At the SCAN level, MnPSe3 [C2] shows a highest spin moment of any atom of 2.959 μB. As measured, MnPSe3 (layered rhombohedral, R-3) has an ordered moment of 4.666 μB (powder, for Mn, 15 K, neutron magnetic PDF).